r2SCAN meta-GGA predicts that Pb5SSe3Te (space group R3m) has a V/N of 30 A^3/atom.
r2SCAN+D4 predicts that SbP3O4F4 (space group P1) has a V/N of 16 A^3/atom.
EAM (force field) gives Ti3Ag (space group Pm-3n) a V/N of 18 A^3/atom. As measured, Ti3Ag (P4/mmm) has a volume of 17.31 Å³/atom (diffraction).
r2SCAN+rVV10 predicts that Y3Ru2Au (space group P4/mmm) has a V/N of 20 A^3/atom.
SG4 gives Mg2CdZnS4 (space group R3m) a V/N of 17 A^3/atom.
DFT (PBEsol) predicts that RbAlSi (space group P-6m2) has a V/N of 30 A^3/atom.
HSE06+D3(BJ) predicts that LaBiO2I2 (space group P4mm) has a V/N of 24 A^3/atom.
HSE06 hybrid DFT gives Fr2MnI2Cl4 (space group I4/mmm) (under biaxial strain of +1% in the (001) plane) a V/N of 37 A^3/atom.